When ZrPd in P4/nmm (on the lattice of TaPd) is calculated with GGA-PBEsol (remark: doubtful), the average electron speed at the Fermi level is 3.690 10⁵ m/s.
When rhombohedral AgTlSe2 in No. 166 (under biaxial strain of +2.4% in the (11-20) plane) is calculated with WC, the mean density of states in a window of roughly ±0.2 eV centred on E_F is 0.644 states/eV per atom, the average electron speed at the Fermi level is 5.334 10⁵ m/s and the average in-plane stress (tensile positive) is 1.843 GPa.
We ran HSE on cubic IrAgCuGa in No. 216 and found that its V/N is 14.2 A^3/atom.
We ran GGA-PBEsol on orthorhombic Ti4NiPd in No. 65 and found that its lowest q = 0 optical phonon frequency ν_opt (minus sign if imaginary) is 92.67 cm-1.
When ZrNb2ReS8 in P3m1 is calculated with LDA, the mean density of states in a window of roughly ±0.4 eV centred on E_F is 0.598 states/eV per atom and the largest local magnetic moment (spin contribution) is 0.001 μ_B.
We ran GGA-PBEsol on Hg6ZnS2Se5 in R3m and found that its E_f is -0.26 eV atom⁻¹.
When tetragonal IrCuSn4 in No. 123 is calculated with GGA-PBEsol (remark: doubtful), the bare c-axis plasma frequency ω_p,c is 5.681 eV.
We ran GGA-PBEsol on tetragonal TiAuIn2 in No. 123 (remark: without LO-TO splitting) and found that its highest phonon wavenumber at q = 0 (without LO–TO splitting) is 227 cm-1.
We ran r²SCAN on rhombohedral TiTa3Nb2N6 in No. 155 and found that its room-temperature resistivity is 34.8 μΩ-cm.
When cubic BaPbO3 in Pm-3m is calculated with MS-PBEl, the V/N is 16.4 A^3/atom. Measurements on BaPbO3 (C2/m) find a volume of 15.47 Å³/atom (diffraction).
When monoclinic ZrIr2SSe5 in No. 8 (under 4.5 GPa pressure) is calculated with HSE (remark: doubtful: the average over energy may be far from the value at the Fermi level itself, and can even change the other way), the mean density of states in a window of roughly ±0.2 eV centred on E_F is 0.379 states/eV per atom.
When hexagonal VAuAl in No. 194 is calculated with SevenNet-l3i5 (machine-learned potential) (remark: not the ground state), the C44 is 48.37 GPa, the ν_VRH is 0.360, the longitudinal wave velocity of the polycrystalline aggregate is 4.722 km s⁻¹, the speed of sound (shear waves, polycrystal) is 2.206 km s⁻¹ and the Θ_D (elastic) is 297.6 K.
When tetragonal Ba2Ag2SeTeBr2 in No. 99 is calculated with GGA-PBEsol, the lowest q = 0 optical phonon frequency ν_opt (minus sign if imaginary) is 19.39 cm-1.
When tetragonal Ca4GeS5 in No. 79 (fixed Ca4GeSe5 cell) is calculated with HISS+SOC, the calculated smallest valence-to-conduction band gap at the same k-point is 3.987 eV.
We ran GGA-PBEsol on rhombohedral cesium hexafluoroaurate in No. 148 (under biaxial strain of -3% in the (10-10) plane) and found that its lowest q = 0 optical phonon frequency ν_opt (minus sign if imaginary) is 49.06 cm-1, its average high-frequency dielectric constant is 2.537 and its directionally averaged long-wavelength refractive index is 1.593.
We ran r2SCAN+D3(BJ) on rhombohedral InGaS2 in No. 160 (remark: without LO-TO splitting) and found that its highest phonon wavenumber at q = 0 (without LO–TO splitting) is 340 cm-1.
We ran r²SCAN on tetragonal Lu2PdAg in No. 123 (remark: without LO-TO splitting) and found that its highest phonon wavenumber at q = 0 (without LO–TO splitting) is 126 cm-1.
When rhombohedral Cs2TeN2 in No. 166 is calculated with GGA-PBEsol, the Θ_D (elastic) is 130.5 K.
When cubic Ti5Cu3 in No. 229 is calculated with HSE12, the mean density of states in a window of roughly ±0.2 eV centred on E_F is 1.106 states/eV per atom.
We ran LDA on Bi3O4Cl in P4/mmm and found that its E_f is -1.51 eV atom⁻¹.
When orthorhombic zinc metagermanate in No. 38 is calculated with LDA, the V/N is 13.8 A^3/atom.
When monoclinic GaAl4BAs6 in No. 8 is calculated with GGA-PBEsol, the lowest q = 0 optical phonon frequency ν_opt (minus sign if imaginary) is 57.99 cm-1.
When orthorhombic BaSrPt2Ge6 in No. 38 (uniaxial strain ε = -1.5% along [001]) is calculated with GGA-PBEsol (remark: without LO-TO splitting), the highest phonon wavenumber at q = 0 (without LO–TO splitting) is 238 cm-1.
When RhAl3 in Cmcm is calculated with r²SCAN, the Θ_D (elastic) is 487.3 K.
We ran GGA-PBEsol on monoclinic HfSn2PtS8 in No. 12 (remark: without LO-TO splitting) and found that its highest phonon wavenumber at q = 0 (without LO–TO splitting) is 331 cm-1.
We ran optB88-vdW on cubic Pt7Ni in No. 225 (under biaxial strain of +1% in the (001) plane) and found that its calculated band gap is 0.00 eV.
We ran r²SCAN on monoclinic Sc6N3S2O in No. 12 and found that its E_f is -2.28 eV atom⁻¹.
When NiAs-type beryllium telluride is calculated with RPA@r2SCAN, the E_f is 0.01 eV atom⁻¹.
When orthorhombic La2Co4Ge3As in No. 38 (fixed La2Co4Sb3As cell) is calculated with MACE-MPA-0 (machine-learned potential) (remark: without LO-TO splitting), the highest phonon wavenumber at q = 0 (without LO–TO splitting) is 219 cm-1.
When TaNbO2Br4I2 in Cm is calculated with GGA-PBEsol (remark: doubtful), the conduction-band effective mass is 3.99 m_e.
When monoclinic SrMg4O5 in No. 12 is calculated with GGA-PBEsol, the harmonic mean of the directional hole effective masses is 0.918 m_e, the shear modulus (VRH average) is 71.09 GPa, the Hill-averaged Young's modulus is 172.6 GPa, the highest Gamma-point phonon wavenumber of the calculated cell is 583.7 cm-1, the ν_VRH is 0.214 and the longitudinal wave velocity of the polycrystalline aggregate is 7.036 km s⁻¹.
We ran HSE on cubic LiHfRhGe in No. 216 and found that its conduction-band effective mass is 0.57 m_e.